Simulation summary

With r2SCAN meta-GGA, we obtain for Ga27SbAs26 (space group #216) a V/N of 23 Å³ per atom. With r2SCAN+rVV10, we obtain for D022 titanium trialuminide a V/N of 16 Å³ per atom. With r2SCAN+rVV10, we obtain for Sr2CuO2I (space group #166) a V/N of 24 Å³ per atom. Calculations on intermetallic LiRhIn2 (space group #225) with r2SCAN meta-GGA yield a V/N of 17 Å³ per atom. Calculations on AlB2-type hafnium diboride (space group #191) with r2SCAN+rVV10 yield a V/N of 10 Å³ per atom. Experiment gives it a volume of 9.90 Å³/atom (diffraction). With r2SCAN+rVV10, we obtain for CeOs2B2 (cerium osmium boride) (space group #70) a V/N of 15 Å³ per atom.